When IrAl (Pm-3m) is measured, the formation enthalpy is -185.5 kJ/mol (powder, direct synthesis calorimetry). CsCl-type IrAl was studied in r2SCAN+SOC, where its ΔE_f equals -1.04 eV/atom. tetragonal Ag₂CuAl₉ (space group P4/mmm) ((001) plane strained biaxially by +2.4%) was studied in r²SCAN, where its lattice strain Δd/d_0 of the (001) planes equals -1.788 %. Within LDA, monoclinic Sc₂GeSiO₇ (space group Cm) (remark: doubtful) is found to have a harmonic average of the effective mass of holes over crystal directions of 2.979 m_e. tetragonal W₂Nb₂C₃ (space group I4/mmm) was studied in PET-OMat-S (machine-learned potential), where its isotropic shear modulus μ (Hill approximation) equals 158.8 GPa, its VRH Young's modulus equals 401.9 GPa, its elastic stiffness coefficient c11 equals 596.3 GPa, its elastic stiffness coefficient c12 equals 150.4 GPa, its elastic stiffness coefficient c13 equals 128.1 GPa and its elastic stiffness coefficient c33 equals 566.0 GPa. Within GGA-PBEsol, Al2PSb (space group R3m) (+3.6% shear strain between [1-100] and [11-20]) is found to have a lowest Γ-point phonon frequency excluding acoustic modes (imaginary reported as negative) of 68.51 cm-1. Measurements on SnO2 (P42/mnm) find a band gap of 3.54 eV. Within rev-vdW-DF2, hexagonal SnO₂ (space group P6₂22) is found to have a calculated bandgap of 1.95 eV. rhombohedral Al₃BP₄ (space group R3m) was studied in SCAN, where its CBM effective mass equals 0.36 m_e. Measurements on Ta2O5 (Amm2) at ambient pressure find a band gap of 4.0 eV (powder, diffuse reflectance). orthorhombic Ta₂O₅ (space group Cmmm) (at 2.5 gigapascals) was studied in HSE06@PBE, where its calculated minimum direct energy gap equals 4.585 eV.